DFT results

Within SevenNet-l3i5 (machine-learned potential), Ca2ZrPbO6 (#12) is found to have an E_form of -2.47 eV atom⁻¹.
Within PET-OMAD-S (machine-learned potential), TiHfCN (#12) is found to have an E_form of -1.49 eV atom⁻¹.
Within r2SCAN+SOC, Pd3Ag2Sb (#65) (remark: doubtful: it includes the strain energy of another functional's geometry) is found to have an E_form of -0.23 eV atom⁻¹.
Within optB86b-vdW, MnCoN2 (P-4m2) (4 + 4 superlattice) (remark: doubtful: it includes the strain energy of another functional's geometry) is found to have an E_form of -0.30 eV atom⁻¹.
MoPt2-type VPt2 was studied in DFT (LDA), where its E_form equals -0.59 eV atom⁻¹. In experiments on it, the formation enthalpy is -111.6 kJ/mol, or -0.3856 eV/atom (direct synthesis calorimetry at 1473 K).
Within GAM, TaNbS (#11) (2/2 superlattice) (remark: doubtful: it includes the strain energy of another functional's geometry) is found to have an E_form of -0.36 eV atom⁻¹.
A15 V3Sn (Pm-3n) was studied in DFT-PBEsol, where its E_form equals -0.11 eV atom⁻¹. Experimentally, V3Sn (Pm-3n) has a formation enthalpy of -66.9 kJ/mol (cubic, 298 K).
alpha-VIr was studied in DFT-r2SCAN, where its E_form equals -0.60 eV atom⁻¹.
AuCu2 (#63) was studied in DFT-r2SCAN, where its E_form equals -0.05 eV atom⁻¹.
Within SevenNet-l3i5 (machine-learned potential), CoPdMnNi (#160) (1/1 superlattice) is found to have an E_form of 0.14 eV atom⁻¹.
Eu2Zn4Si3Ge (#38) was studied in MACE-MPA-0 (machine-learned potential), where its E_form equals -0.39 eV atom⁻¹.
WFePt2 (#123) was studied in DFT-PBEsol, where its E_form equals -0.23 eV atom⁻¹.
Within DFT-r2SCAN, PbGe5 (#11) is found to have an E_form of 0.12 eV atom⁻¹.
Ti4GaCuZn6 (P2/m) (1 + 1 superlattice) was studied in PET-OMat-S (machine-learned potential), where its E_form equals -0.22 eV atom⁻¹.
B19 TiAu was studied in DFT (LDA) (remark: doubtful: it includes the strain energy of another functional's geometry), where its E_form equals -0.40 eV atom⁻¹.
CaLaGa4 (#216) was studied in DFT-HSE06, where its E_form equals -0.53 eV atom⁻¹.
Within DFT-HSE06, InGaAl2Sb4 (#16) (remark: doubtful: it includes the strain energy of another functional's geometry) is found to have an E_form of 0.02 eV atom⁻¹.
Zr2InGa (#65) was studied in OFR2, where its E_form equals -0.44 eV atom⁻¹.
NdHg (#221) was studied in DFT-PBEsol, where its E_form equals -0.56 eV atom⁻¹.
Within DFT-HSE06, CoAu2Ni2 (#107) (remark: doubtful: it includes the strain energy of another functional's geometry) is found to have an E_form of 0.02 eV atom⁻¹.
Sr4SeSTe2 (Pmm2) was studied in MS1 (remark: doubtful: it includes the strain energy of another functional's geometry), where its E_form equals -2.03 eV atom⁻¹.
ZrIr2Cu (#123) was studied in MS-PBEl (remark: doubtful: it includes the strain energy of another functional's geometry), where its E_form equals -0.54 eV atom⁻¹.
Within PET-OMat-S (machine-learned potential), Nb2Ti2MoWCo2 (Pma2) (2 + 2 superlattice) is found to have an E_form of -0.12 eV atom⁻¹.
Within r2SCAN+rVV10, 1T-MnSe2 (P-3m1) is found to have an E_form of -0.69 eV atom⁻¹. Experiment gives MnSe2 (Pa-3) a formation enthalpy of -40 kcal/mol.